Computed values

Crystal & Space group & Case & Method & Remark & Result & lab value \\
\hline
SnPdY & F-43m & - & DFT-LDA & without LO-TO splitting & top optical phonon 173 cm⁻¹ & - \\
AuMgNa4 & I422 & - & MACE-MPA-0 (machine-learned potential) & - & volume 29 Å³ per atom & - \\
Ca2H3AsO6 & P-62m & - & SevenNet-0 (machine-learned potential) & - & lowest optical phonon at the zone centre (negative if imaginary) 78.66 cm⁻¹ & - \\
MgCd4S5 & I-4 & - & r2SCAN meta-GGA & - & density 4.234 g/cm³; mean distance to the nearest neighbour 2.497 Å; lattice constant a 9.229 Å; lattice constant c 5.840 Å; mean distance from the Cd site to its 4 nearest neighbours 2.549 Å & - \\
Mn3NiLi2O8 & R-3m & (0001) biaxial strain, ε = -1% & DFT (PBE) & not the ground state & net moment 0.8 μB per atom & unstrained LiNi0.5Mn1.5O4 (cation-ordered cubic spinel, P4332): saturation moment per atom = 0.4571 μB (powder, 2 K, VSM magnetization isotherm) \\
MgGeFe4O8 & F-43m & spins antiparallel between neighbouring (001) planes & WC & - & net moment 0.0 μB per atom & - \\
Al2Hf5C3 & R-3m & (0001) biaxial strain, ε = -1.2% & SevenNet-0 (machine-learned potential) & - & volume 16 Å³ per atom & - \\
Hf2WN3 & Immm & at 12 GPa & DFT-LDA & - & theoretical band gap 0.0 eV & - \\
layered NbLiO2 & - & (11-20) biaxial strain, ε = -1% & HSE06@PBE & - & theoretical band gap 2.3 eV & - \\
SnGaAu & I4mm & - & PET-OMat-S (machine-learned potential) & without LO-TO splitting & top optical phonon 128 cm⁻¹ & - \\
CrTaNbC3 & P3m1 & - & DFT (PBE) & doubtful: it includes the strain energy of another functional's geometry & energy of formation -0.4 eV per atom & - \\
PdSr2O3 & Immm & under uniaxial strain of +1% in the [001] direction & WC & - & lowest optical phonon at the zone centre (negative if imaginary) -149.4 cm⁻¹ & - \\
Sn3S2Se4 & P-3m1 & - & PBE+D3(BJ) & - & energy of formation -0.4 eV per atom & - \\
CoCl2 & - & 2D sheet, strained +3.6% along both in-plane axes & DFT-LDA & without LO-TO splitting & top optical phonon 244 cm⁻¹ & - \\
Al4CuRu & P4/mmm & (001) biaxial strain, ε = -1% & MACE-MPA-0 (machine-learned potential) & - & volume 16 Å³ per atom & - \\
Zr2HfGeO8 & Amm2 & - & r2SCAN meta-GGA & - & energy of formation -3.2 eV per atom & - \\
MoZrN2 & Pmma & - & DFT (PBEsol) & - & density of states within about 0.4 eV of the Fermi level 0.336 states/eV per atom; energy relative to the P-3m1 order with 25% unlike pairs -59.65 meV/atom & - \\
Te3MoO12 & Im-3m & - & DFT (PBEsol) & doubtful & volume 14 Å³ per atom & - \\
Ba3SSe2 & P-6m2 & - & PET-OMat-S+D3(BJ) (machine-learned potential) & - & bulk modulus 39 GPa & - \\
Sc3GaC & Pm-3m & on the lattice of Sc3SnC & DFT (PBE) & - & theoretical band gap 0.0 eV & - \\
Zn2La & Imma & at 2 gigapascals & r2SCAN meta-GGA & - & density of states within about 0.2 eV of the Fermi level 0.718 states/eV per atom & - \\
PtBaSi3 & I4mm & under uniaxial strain of -1% in the [001] direction & DFT (PBEsol) & - & density of states within about 0.2 eV of the Fermi level 0.339 states/eV per atom; energy relative to the unstrained cell 0.970 meV/atom; uniaxial stress, positive in tension -1.389 GPa & - \\
Cu3Zn3OS5 & P3m1 & at 1 GPa & PBE+D3(BJ) & - & change in volume -2.257 % & - \\
GeC & P3m1 & - & DFT-LDA & - & elastic Debye temperature 764.0 K & - \\